With rVV10, we obtain for triclinic C$_{13}$H$_{12}$Cl$_2$N$_2$OZn (P$\bar{1}$, no. 2) (at 2 GPa) (remark: doubtful: the cell isn't fully relaxed) a volume of 10.0 Å³/atom. Measurements on C13H12Cl2N2OZn (P-1) at ambient pressure find a volume of 11.85 Å³/atom (293 K, diffraction).